Simulation summary

3C-carborundum, +2% uniaxial strain along [001], other dimensions held by GFN1-xTB (tight binding) → electron band mass 0.44 mₑ [experimental value: unstrained SiC (zincblende, F-43m): electron mass = 0.31 m_e]
purple plague (gold dialuminide), +1% biaxial strain in the (001) plane by PBEsol → density of states within about 0.2 eV of the Fermi energy 0.304 states/eV per atom, mean carrier speed at the Fermi energy 10.75 10⁵ m/s, Drude ħω_p (rms average over x, y and z) 7.611 eV, ωp (basal plane) 7.685 eV, Drude plasma frequency for light polarized along c 7.460 eV, orientation-averaged ρλ product 10.12 10⁻¹⁶ Ω m²
Al2AsGaP2 in I-4m2 by PBEsol → lowest zone-center optical phonon frequency (negative if imaginary) 91.36 cm⁻¹, isotropic average of the lattice thermal conductivity tensor at 300 K 37.78 W/m-K, basal-plane (⊥ c) lattice thermal conductivity at T = 300 K 42.56 W/m-K, average κL at 300 K (isotopically pure) 38.54 W/m-K, mean clamped-ion dielectric constant 9.563, n_avg (long-wavelength limit, mean over directions) 3.092
zinc-blende cadmium(II) sulfide by PET-OMat-S+D3(BJ) (machine-learned potential) → V/N 25 Å³/atom [experimental value: volume = 24.81 Å³/atom (diffraction)]
HfN4Nb2W in P-6m2 by r2SCAN → lowest zone-center optical phonon frequency (negative if imaginary) 74.51 cm⁻¹
CaPt5 in P6/mmm by LDA → theoretical E_gap 0.0 eV
NaI in Fm-3m, at 2 GPa by PBEsol → unit-cell parameter a 6.201 angstrom, density ρ 4.176 g cm⁻³, nearest-neighbor distance averaged over all atoms 3.100 angstrom, minimum distance from Na to its nearest neighbors 3.100 angstrom, longest center-to-vertex distance in the Na coordination polyhedron 3.100 angstrom, relative volume change -8.722 % [experimental value: NaI (NaCl type, Fm-3m) at ambient pressure: density = 3.667 g/cm³ (293 K, X-ray); NaI (rocksalt, Fm-3m) at ambient pressure: a = 6.473 Å (298 K)]
LaB6 (lanthanum hexaboride) in Pm-3m, +3% uniaxial strain along [001] by PBEsol → phonon-limited in-plane resistivity ρab at 300 K 8.204 micro-ohm cm, phonon-limited resistivity along the c axis at 300 K 8.409 micro-ohm cm, dimensionless electron–phonon coupling λel-ph 0.241, electron mean free path λ (300 K) 20.29 nm [experimental value: unstrained LaB6 (CaB6 type, Pm-3m): resistivity = 15 μΩ cm; unstrained LaB6 (Pm-3m): electron–phonon coupling constant = 0.33 (by McMillan's formula, from superconducting transition temperature)]
L11 AgPt in R-3m by AM05 → V/N 15 Å³/atom
L12 Ir3Nb by PBEsol → V/N 15 Å³/atom [experimental value: volume = 14.75 Å³/atom (diffraction)]
ordered Cd0.5Hg0.5S in P-4m2 by LDA → enthalpy of mixing ΔH_mix from the F-43m end members HgS and CdS 3.573 meV per atom
HfNi2 in Fd-3m, on the lattice of HfW2 by WC (remark: doubtful) → density of states within about 0.2 eV of the Fermi energy 0.731 states/eV per atom